Simulation summary

Q: What does SevenNet-0 (machine-learned potential) give for rhombohedral NaYBi2O6 (R3) (remark: without LO-TO splitting)?
A: The top zone-centre optical mode is 450 1/cm.

Q: What does Stillinger-Weber (force field) give for rhombohedral ordered ZnS0.5Te0.5 (R3m) (applied [0001]–[1-100] shear of +3.6%) (remark: without LO-TO splitting)?
A: The top zone-centre optical mode is 448 1/cm.

Q: What does r2SCAN give for BaTa2O6 (P-31m) (remark: without LO-TO splitting)?
A: The top zone-centre optical mode is 774 1/cm.

Task: estimate the PET-MAD-S 1.6 (machine-learned potential) result for tetragonal Ti4Pd (I4/mmm) (remark: without LO-TO splitting).
Answer: top zone-centre optical mode 286 1/cm

Task: estimate the r2SCAN result for triclinic CaAuF5 (P-1) ((001) in-plane biaxial strain of -0.5%) (remark: without LO-TO splitting).
Answer: top zone-centre optical mode 604 1/cm

Q: What does r2SCAN give for trigonal GaAl2P3 (P3m1) (at 0.5 GPa) (remark: without LO-TO splitting)?
A: The top zone-centre optical mode is 455 1/cm.

Task: estimate the r2SCAN result for trigonal SrHfP2O8 (P-3) (remark: without LO-TO splitting).
Answer: top zone-centre optical mode 1205 1/cm

Task: estimate the PET-MAD-S 1.6 (machine-learned potential) result for rhombohedral Ga3AlBP5 (R3m) (remark: without LO-TO splitting).
Answer: top zone-centre optical mode 703 1/cm

Task: estimate the r2SCAN result for ThCr2Si2-type LaCo2P2 (I4/mmm) (at 6 GPa) (remark: without LO-TO splitting).
Answer: top zone-centre optical mode 395 1/cm
Experiment gives LaCo2P2 (I4/mmm) at ambient pressure a highest zone-centre phonon of 347.6 cm⁻¹ (single crystal, Raman).

Task: estimate the PBEsol result for orthorhombic Fe5Ga (Cmmm) ((001) in-plane biaxial strain of -0.8%) (remark: without LO-TO splitting).
Answer: top zone-centre optical mode 318 1/cm

Q: What does PET-OMat-S (machine-learned potential) give for cubic Ru2AlSi (Fm-3m) (+0.5% uniaxial deformation along [110]) (remark: without LO-TO splitting)?
A: The top zone-centre optical mode is 343 1/cm.

Task: estimate the SOGGA result for cubic PtPb2 (Fm-3m) (using the PtIn2 cell parameters) (remark: without LO-TO splitting).
Answer: top zone-centre optical mode 151 1/cm